Computed values

At the r²SCAN+U level, double perovskite Sr<sub>2</sub>FeWO<sub>6</sub> shows a rigidity modulus of 53 GPa and a Young's modulus (Y) of 140 GPa.
At the r²SCAN+U level, Co<sub>2</sub>FeSbO<sub>6</sub> (#146) shows a K<sub>0</sub> of 185 GPa.
According to r²SCAN, Ba2Al2Se5 (I-42m) has an average volume per atom of 30.7 Å³/atom.
According to r²SCAN+rVV10, ScZr<sub>2</sub>NbFe<sub>8</sub>(11-23) (#160) has a surface energy γ of 2.78 J m⁻².
At the PBE0 level, LaZrF<sub>7</sub> (#4) shows a calculated minimum vertical gap between the valence and conduction bands of 9.41 eV, a crystallographic density D<sub>x</sub> of 3.80 g/cm³ and a decomposition energy ΔE<sub>d</sub> (compound minus competing phases) of 0 meV atom⁻¹.
At the r²SCAN+rVV10 level, VSb<sub>2</sub>Se<sub>7</sub> (#12) shows an average volume per atom of 24.0 Å³/atom.
In experiments on ScPd3 (Pm-3m), the volume is 15.63 Å³/atom (diffraction). According to r²SCAN+rVV10, ScPd3 (Fm-3m) has an average volume per atom of 15.8 Å³/atom.
At the r²SCAN+rVV10 level, the (021) surface of NaLiHgGe (P21/m) shows a workfunction of 3.41 eV.
At the r²SCAN level, CaFeIn<sub>3</sub>O<sub>4</sub> (#59) (remark: the magnetic order is undecided) shows a largest atom-resolved magnetic moment of 2.86 μB, a magnetization of 0.23 T, an absolute DOS spin polarization at E<sub>F</sub> of 11 % and an energy by which FM order is favored over the best competing order of 0.0 meV per magnetic atom.
At the GGA-PBEsol level, LaFeSiH (P4/nmm) shows a ΔE<sub>f</sub> of -0.65 eV per atom.
According to r²SCAN, LaMo4Sb12 (Im-3) has a total magnetic moment per atom of 0.53 μB per atom.
At the r²SCAN level, Ru6Si (P21/m) shows an average volume per atom of 13.3 Å³/atom.